First-principles data

At the r2SCAN level, the (114) facet of Mn4Cu2Au2N (I4/mmm) shows a vacuum work function of 4.68 eV.
According to r2SCAN, the (111) surface of V5Si3 (I4/mcm) has a vacuum work function of 4.40 eV.
According to r2SCAN, the (115) facet of Hf2Si (Fddd) has a vacuum work function of 4.12 eV.
At the r2SCAN level, the (111) facet of gamma-FeSi2 shows a vacuum work function of 5.08 eV. When FeSi2 (Cmce) is measured, the work function is 4.7 eV (film, ultraviolet photoelectron spectroscopy).
At the r2SCAN level, the (201) surface of ScFeC (P42/mmc) shows a vacuum work function of 3.40 eV.
According to r2SCAN, the (10-12) facet of Co2TiIn (P63/mmc) has a vacuum work function of 4.06 eV.
According to r2SCAN+rVV10, the (201) facet of RbCdInBi2 (P2/m) has a vacuum work function of 3.52 eV.
According to r2SCAN, the (10-16) facet of Ti5FeSb6 (P-3m1) has a vacuum work function of 4.27 eV.
At the r2SCAN level, the (01-18) surface of Hf2TaC2N (R-3m) shows a vacuum work function of 3.12 eV.
At the r2SCAN level, the (111) facet of V2Fe4ZnSi (P4/mmm) shows a vacuum work function of 4.29 eV.
At the r2SCAN level, the (11-20) facet of Pm3Sc3Tl2C2 (R-3m) shows a vacuum work function of 2.33 eV.
According to r2SCAN+rVV10, the (211) facet of Y2Rh3AuHg2 (Pmmm) has a vacuum work function of 4.30 eV.
At the PBEsol level, the (001) facet of Zn11Sn3Ge4Sb2Te10 (I-4m2) shows a vacuum work function of 4.29 eV.
At the r2SCAN level, the (001) facet of Mn2Rh2H (Cmce) shows a vacuum work function of 4.54 eV.
According to r2SCAN, the (11-20) facet of Fe4SiAs3 (P63/mmc) has a vacuum work function of 4.90 eV.
According to PBEsol, the (116) facet of LaFe2Si2 (I4/mmm) (no spin) has a vacuum work function of 3.80 eV.
At the r2SCAN level, the (130) facet of LaCo4Ru (Cmmm) shows a vacuum work function of 3.61 eV.
At the r2SCAN level, the (111) facet of fluorite-type CoSi2 (no spin) shows a vacuum work function of 5.24 eV. Measurements on CoSi2 (Fm-3m) find a work function of 4.4 eV (approximate mid-value of reported values).
At the r2SCAN level, the (001) surface of Y2Cr3S12 (P-1) shows a vacuum work function of 5.88 eV.
According to r2SCAN, the (111) facet of W2Mo2CH2 (Pbam) has a vacuum work function of 4.38 eV.
According to r2SCAN, the (110) surface of L10 NiPd (P4/mmm) has a vacuum work function of 4.85 eV.
According to r2SCAN, the (100) facet of V2NiCuSi2 (Pmn21) has a vacuum work function of 4.50 eV.
At the r2SCAN level, the (001) facet of Ba2SrTi2S6 (I4/mmm) shows a vacuum work function of 2.80 eV.
According to PBEsol, the (11-22) facet of AlTiMo3N6 (P6322) has a vacuum work function of 4.52 eV.
According to PBEsol, the (101) facet of SrFeAlTiN2 (P21/m) has a vacuum work function of 2.11 eV.
According to r2SCAN, the (01-16) facet of Nb2W6Mn (P-3m1) has a vacuum work function of 4.11 eV.
At the r2SCAN level, the (010) facet of Hf5TiN5 (C2/m) shows a vacuum work function of 2.87 eV.
According to r2SCAN, the (10-17) facet of Mn5Rh4Pt (R-3m) has a vacuum work function of 4.30 eV.
At the r2SCAN level, the (110) facet of TiMnH (P4/mmm) shows a vacuum work function of 3.68 eV.
According to r2SCAN, the (01-1) facet of Fe13Si2 (P-1) has a vacuum work function of 4.05 eV.
At the r2SCAN level, the (041) facet of YCo4Si (Cmmm) shows a vacuum work function of 3.95 eV.
At the r2SCAN level, the (331) surface of MnFe2 (Fd-3m) shows a vacuum work function of 3.95 eV.